Computed values

With DFT-HSE06, we obtain for VTiNb2O8 (Cm, no. 8) (-0.8% (001) biaxial strain) a net moment of 0.2 μB/atom.

With PET-MAD-S 1.6+D3(BJ) (machine-learned potential), we obtain for GeMoP2F4 (Amm2, no. 38) (remark: without LO-TO splitting) a top optical phonon of 672 cm-1.

Calculations on VK2F5 (C2/m, no. 12) with PBE+U yield a volume of 16 Å³/atom.

In experiments on FePt (P4/mmm), the formation enthalpy is -46 kJ/mol (high-temperature direct synthesis calorimetry). Calculations on FePt (Pm-3m, no. 221) with DFT-PBE (remark: not the ground state) yield an energy of formation of -0.1 eV/atom.

Calculations on ordered HfSi0.5Ge0.5O4 (Pmmm, no. 47) with MACE-MPA-0 (machine-learned potential) yield an energy of formation of -2.8 eV/atom.

Calculations on Hf2ScKO6 (Amm2, no. 38) with DFT-r2SCAN (remark: doubtful) yield a mean electron mass of 2.27 m_e.

With DFT-r2SCAN, we obtain for ordered CuIn0.5Al0.5O2 (C2/m, no. 12) (remark: doubtful) a hole mass (harmonic mean over directions) of 3.196 m_e.

With GW (G₀W₀@PBE), we obtain for MoSeTe (P-6m2) (-2% biaxial strain in the (0001) plane) (remark: doubtful) a theoretical smallest direct gap of 1.059 eV.